DFT results

We ran AM05 on CdScAlS2Te2 (C2) and found that its hole effective mass (harmonic mean over directions) is 0.808 m_0.
We ran MACE-MPA-0 (machine-learned potential) on Au2Cu3NiIn2 (Amm2) and found that its bulk elastic modulus is 108 GPa.
When WMoRuCu (Pmm2) (at 10 GPa) is calculated with PET-MAD-S 1.6 (machine-learned potential), the volume is 13.6 Å³ per atom.
When In₃Sb₂As (I4/mmm) is calculated with PET-OMat-S (machine-learned potential), the formation energy per atom is 0.03 eV/atom.
When La₃Cu₄Ge₄ (I4̄3m) is calculated with DFT (PBEsol), the formation energy per atom is -0.46 eV/atom.
We ran r2SCAN meta-GGA on Si₅C₃Ge₂ (P3m1) and found that its cell parameter a is 3.352 Å, its unit cell dimension c is 14.36 Å, its crystal density is 3.823 g cm⁻³ and its mean nearest-neighbor separation is 1.992 Å.
When Heusler ZrCo₂Al (on the lattice of ZrCo2Ga) is calculated with r2SCAN meta-GGA, the electronic density of states near the Fermi level (within about 0.2 eV) is 0.326 states/eV per atom, the mean Fermi velocity ⟨vF⟩ is 4.428 10⁵ m/s, the spin polarization around the Fermi energy is 95.47 %, the Voigt–Reuss–Hill shear modulus is 94.54 GPa, the Hill-averaged Young's modulus is 240.2 GPa and the c11 is 287.3 GPa.
When InB3N4 (Amm2) is calculated with r2SCAN meta-GGA (remark: doubtful: two programs disagree under PBEsol), the me* is 0.39 m_0.
We ran DFT (PBEsol) on cesium nickel fluoride (Pm3̄m) and found that its highest spin moment of any atom is 1.580 Bohr magnetons. When CsNiF3 (P63/mmc) is measured, the ordered moment is 2.26 μB (for Ni, neutron diffraction).
When Y₂MnS₄ (Fd3̄m) is calculated with PET-OMat-S (machine-learned potential), the volume is 24.3 Å³ per atom.
We ran optB88-vdW on YNi₂Ga (P6₃/mmc) (remark: doubtful: it includes the strain energy of another functional's geometry) and found that its formation energy per atom is -0.57 eV/atom.
We ran HSE06 hybrid DFT on ordered ErTe₀.₅S₀.₅ (R3̄m) and found that its electronic density of states near the Fermi level (within about 0.2 eV) is 0.247 states/eV per atom, its spin polarization around the Fermi energy is 5.08 % and its highest spin moment of any atom is 2.995 Bohr magnetons.
When AgGaCl₃Br (P1) is calculated with DFT (PBEsol), the me* is 0.45 m_0.
We ran r2SCAN meta-GGA on CoAg₄Cu₃ (P3m1) (+1.5% biaxial strain in the (10-10) plane) and found that its unit cell dimension c is 18.05 Å, its crystal density is 9.586 g cm⁻³, its mean nearest-neighbor separation is 2.672 Å, its shortest Co–neighbor distance in the first coordination shell is 2.726 Å, its maximum distance from Co to its first-shell neighbors is 2.791 Å and its perpendicular strain ε⊥ along the (101̄0) normal is -1.625 %.
We ran r2SCAN meta-GGA on ordered Cd₀.₁₂₅Hg₀.₃₇₅Zn₀.₅Te (P3m1) and found that its bulk elastic modulus is 44 GPa.
When VPt₄ (C2/m) (on the lattice of VAu4) is calculated with HSE06 hybrid DFT, the electronic density of states near the Fermi level (within about 0.4 eV) is 0.907 states/eV per atom.
We ran MS-B86bl on MgCuSTe (P4/mmm) (at 1.5 GPa) and found that its electronic density of states near the Fermi level (within about 0.2 eV) is 0.410 states/eV per atom and its mean Fermi velocity ⟨vF⟩ is 5.086 10⁵ m/s.
When C₂N₂O₂Se (Pnma) (at 1 GPa) is calculated with PET-MAD-S 1.6+D3(BJ) (machine-learned potential), the volume is 14.3 Å³ per atom.
We ran SevenNet-0 (machine-learned potential) on Y₃ZnN (P4/mmm) and found that its formation energy per atom is -0.78 eV/atom.
When Ti₅MoCu₄ (P4/mmm) is calculated with r2SCAN meta-GGA, the crystal density is 6.662 g cm⁻³, the mean nearest-neighbor separation is 2.669 Å, the cell parameter a is 3.125 Å, the unit cell dimension c is 15.05 Å and the mean bond length between the Cu site and its 8 nearest neighbours is 2.674 Å.
We ran PET-MAD-S 1.6 (machine-learned potential) on TlAlPAs (I4₁md) (remark: without LO-TO splitting) and found that its highest Γ-point phonon frequency is 339 cm-1.
We ran r2SCAN meta-GGA on Y₃Ga₇ (Cmmm) and found that its formation energy per atom is -0.57 eV/atom.
We ran PBEsol+DMFT on CaCo₂As₂ (I4/mmm) and found that its largest lasting magnetic moment of any d shell in the paramagnetic regime is 0.391 Bohr magnetons, its largest instantaneous d-shell magnetic moment is 1.409 Bohr magnetons and its mass enhancement factor is 1.702.
We ran r2SCAN+D3(BJ) on CuAu-type In₀.₅Ga₀.₅As and found that its median optical excitation energy is 3.816 eV.
When RuPd3Ge4 (Pm) (+2% biaxial strain in the (001) plane) is calculated with DFT-LDA, the electronic density of states near the Fermi level (within about 0.2 eV) is 0.411 states/eV per atom.
When La₂RhPdB₂N₂ (C222) is calculated with DFT (PBEsol) (remark: doubtful: it relaxed to a cell whose proportions differ from the given one's by over 8%), the formation energy per atom is -1.14 eV/atom.
We ran r2SCAN meta-GGA on Ni₅CoPd₃Pt (Pmm2) and found that its electronic density of states near the Fermi level (within about 0.2 eV) is 1.001 states/eV per atom, its spin polarization around the Fermi energy is -69.66 % and its highest spin moment of any atom is 2.119 Bohr magnetons.
We ran PBEsol+SOC on LaMnNP (P4/nmm) (+3% biaxial strain in the (001) plane) and found that its magnetic moment per atom is 0.11 Bohr magnetons per atom.
We ran DFT (PBEsol) on Pd2Ni3B2 (C2/m) and found that its volume is 10.1 Å³ per atom.
We ran DSH on BaCaGeS₄ (P2₁/m) and found that its calculated direct band gap is 4.366 eV and its median optical excitation energy is 8.325 eV.
When GaAl6BN8 (P3m1) is calculated with r2SCAN meta-GGA, the hole effective mass (harmonic mean over directions) is 0.744 m_0.
We ran OFR2 on ZrIr2Au (P4/mmm) and found that its formation energy per atom is -0.60 eV/atom.